Simulation summary

Task: estimate the AM05 result for Ag1 In2 Ni2 Pd1 in Cmmm.
Answer: energy of formation -0.05 eV/atom

Task: estimate the r2SCAN result for In1 Mg1 Pt1 in F$\bar{4}$3m.
Answer: volume 21.0 Å³/atom

Q: What does r2SCAN give for Cu3PS4 in Pmn21 (-1.6% biaxial strain in the (001) plane)?
A: The volume is 16.8 Å³/atom.
Experiment gives unstrained Cu3PS4 (Pmn21) a volume of 17.52 Å³/atom (diffraction).

Q: What does WC give for LuSi in Cmcm?
A: The density of states within about 0.2 eV of the Fermi level is 0.462 states/eV per atom.

Task: estimate the PET-OMat-S (machine-learned potential) result for CsCl-type CoSi in Pm-3m.
Answer: volume 10.8 Å³/atom

Q: What does rVV10 give for C1 Ge1 Sn1 in P3m1?
A: The energy of formation is 1.05 eV/atom.

Task: estimate the HSE06 result for ordered In$_{0.25}$Ga$_{0.25}$Al$_{0.5}$N in R$\bar{3}$m (biaxially strained by -1% in the (0001) plane).
Answer: computed band gap 3.53 eV

Q: What does r2SCAN give for ordered Cs$_{0.5}$Na$_{0.5}$ZnSb in P$\bar{3}$m1?
A: The lowest optical phonon at the zone centre (negative if imaginary) is 39.79 cm⁻¹.

Task: estimate the PBEsol result for ordered Mg$_{0.5}$HgZn$_{0.5}$BeS$_{3}$ in Cm.
Answer: static permittivity 10.9

Q: What does HSE12s give for Ge1 Nb2 in P4/nmm?
A: The volume is 16.9 Å³/atom.

Q: What does HSE06 give for LiMgHgAs in F-43m?
A: The computed band gap is 0.22 eV.

Q: What does r2SCAN+D3(BJ) give for K2YBiS4 in P2/m (+0.75% uniaxial strain along [100])?
A: The computed smallest direct gap is 2.667 eV.

Task: estimate the SevenNet-0+D3(BJ) (machine-learned potential) result for YLuPSbO8 in I-4m2 (remark: without LO-TO splitting).
Answer: top optical phonon 988 cm-1

Q: What does HSE06+D3(BJ) give for Nb1 S1 Se3 W1 in P3m1 (biaxially strained by -1.6% in the (0001) plane)?
A: The volume is 18.5 Å³/atom.

Task: estimate the PBEsol result for Mg3Nb2O8 in C2/m (-4.5% uniaxial strain along [001], other dimensions held).
Answer: energy relative to the unstrained cell 13.90 meV/atom and uniaxial stress, positive in tension -8.597 GPa

Task: estimate the PBEsol result for Nb1 Ru1 Ti3 in R3m.
Answer: energy of formation -0.30 eV/atom

Task: estimate the HSE06 result for K3 Na1 Se4 Zr1 in P$\bar{4}$3m.
Answer: computed band gap 2.57 eV

Q: What does PBEsol give for Co4 Ga3 Ge1 in P4/mmm ([110] axis strained uniaxially by +0.5%)?
A: The net moment is 0.19 μB/atom.

Task: estimate the r2SCAN result for Al2 As5 Ga4 Sb1 in P3m1.
Answer: volume 23.9 Å³/atom

Q: What does TASK give for S3 Se3 V1 Zr2 in P3m1?
A: The density of states within about 0.2 eV of the Fermi level is 0.244 states/eV per atom, the spin polarisation near the Fermi level is 85.48 % and the largest spin moment on one atom is 1.795 μB.

Q: What does LDA give for RbNaHgF6 in P312 (remark: doubtful: a missing or small moment may come from starting with too little spin, or none; without LO-TO splitting)?
A: The top optical phonon is 455 cm-1.

Q: What does PBEsol give for Ba1 K1 Sb1 in P4/nmm?
A: The volume is 47.1 Å³/atom.

Task: estimate the HSE06 result for YZnGa3 in I4mm.
Answer: lowest optical phonon at the zone centre (negative if imaginary) 26.00 cm⁻¹

Q: What does N12 give for Al3 In3 P2 Sb4 in P3m1?
A: The elastic constant C44 is 23.90 GPa, the Poisson's ratio (Hill average) is 0.278, the Vickers hardness (empirical estimate) is 4.340 GPa, the longitudinal speed of sound in a polycrystal is 4.427 km/s, the transverse speed of sound in a polycrystal is 2.455 km/s and the elastic Debye temperature is 267.3 K.